Simulation summary

Cr2AsBr2I (space group Pmm2) | r²SCAN+rVV10 | DOS near E_F (about ±0.2 eV): 0.266 states/eV per atom | spin polarization near E_F: 94.20 % | highest spin magnetic moment among all atomic sites: 3.402 Bohr magnetons
ZrWC (space group Pm, no. 6) | PBEsol | DOS near E_F (about ±0.4 eV): 0.463 states/eV per atom | energy difference ΔE with respect to the Ima2 ordered configuration: -20.52 meV per atom
ordered Ge₀.₅Si₀.₅O₂ (space group P321, no. 150), +2% uniaxial deformation along [0001] | PBEsol+D3(BJ) | calculated smallest direct gap: 3.592 eV
Sc5InN6 (space group P2/m), +2% uniaxial strain along [010] | MACE-MPA-0 (machine-learned potential) | lowest zone-center optical phonon frequency (negative if imaginary): 114.3 1/cm
TaZrN₂ (space group P6̄, no. 174) | RPBE | calculated band-gap energy: 0.00 eV
ordered InGa₀.₅Al₀.₅O₃ (space group P6̄m2, no. 187), (0001)-plane biaxial strain: +2% | PBE | unit cell dimension a: 3.393 Å | lattice parameter c: 11.89 Å | calculated density: 5.914 g/cm³ | mean NN distance: 1.989 Å | min. Ga–1NN distance: 1.959 Å | first-shell Ga bond distance (max.): 1.979 Å
WC-type molybdenum phosphide, under an applied pressure of 4.5 GPa | PBEsol | resistivity–mean free path product in the basal plane: 12.30 10⁻¹⁶ Ω m² | c-axis resistivity scaling figure of merit (ρ_0λ): 8.842 10⁻¹⁶ Ω m²
PbSn₉ (space group C2, no. 5), under an applied pressure of 1 GPa | PET-OMat-S (machine-learned potential) | mean atomic volume: 28.3 A^3/atom
Zr3VN (space group Cmcm), on the lattice of Zr3AlN | PBEsol | net magnetization: 0.47 μ_B/atom
RbVFeO₆ (space group Imma, no. 74) | LDA (remark: doubtful) | DOS near E_F (about ±0.4 eV): 0.519 states/eV per atom | spin polarization near E_F: 30.45 %
HfPtS2Se2 (space group P3m1), +2% uniaxial strain along [1-100] | r²SCAN+D3(BJ) (remark: doubtful: the result may have an error that comes from the set-up or the analysis) | electron effective mass: 0.55 m0
Sc4O3Te3 (space group P2/m) | PBE | calculated density: 5.259 g/cm³ | mean NN distance: 2.410 Å | unit cell dimension a: 7.529 Å | cell length b: 3.450 Å | lattice parameter c: 7.870 Å | lattice parameter β (conventional cell): 109.4 °
Ba₂ScTaO₆ (space group P4/mmm, no. 123) | HSE03 | calculated smallest direct gap: 2.305 eV [lab value: Ba2ScTaO6 (Fm-3m): band gap = 4.66 eV (powder, diffuse reflectance)]
ZrTiN2 (space group P-3m1), on the lattice of ZrMoN2 | optB86b-vdW | calculated band-gap energy: 0.00 eV
ZrSnS2Se2, sheet | LDA | mean NN distance: 2.592 Å | thickness d from the bottommost to the topmost atom: 3.278 Å | unit cell dimension a: 3.624 Å | cell length b: 6.469 Å | mean distance between the zirconium site and the 6 closest atoms: 2.627 Å
KBe2BO3Cl2 (space group R32) | HSE06@PBE | calculated smallest direct gap: 7.084 eV